Simulation summary

SevenNet-l3i5 (machine-learned potential) gives PbHfO3 in Imma a volume of 14.2 Å³/atom. Experimentally, PbHfO3 (Pbam) has a volume of 14.10 Å³/atom (100 K, diffraction).